rock salt SrTe by GW (G0W0 from PBE) → calculated band gap 2.90 eV; vs expt.: smallest direct gap 3.6 eV (optical spectroscopy)
ordered Ga$_{0.75}$Al$_{0.25}$N (Pm), under an applied pressure of 16 GPa by HSE06@PBE → calculated band gap 4.33 eV; vs expt.: Ga0.75Al0.25N (alloy, amorphous): optical gap 4.1 eV (film, from transmission cutoff near 300 nm, UV-visible transmission)
SbF$_5$ (P6$_3$/mmc) by DFT (r2SCAN) → calculated band gap 5.10 eV
LaGdV$_2$O$_6$ (P4/mmm) by DFT (r2SCAN) (remark: not the ground state) → calculated band gap 0.00 eV
BiSbO4 (Cmmm), +2.4% uniaxial strain along [010], other dimensions held by HSE06@PBE → calculated band gap 1.92 eV
InS, sheet by HSE06@PBE → calculated band gap 2.41 eV
ordered Cd$_{0.8}$Hg$_{0.2}$S (R3m) by DFT (PBEsol) → calculated band gap 0.50 eV
tetragonal PbTiO$_3$ (P4mm) by AM05 (remark: doubtful: it relaxed to a cell whose proportions differ from the given one's by over 8%) → calculated band gap 1.81 eV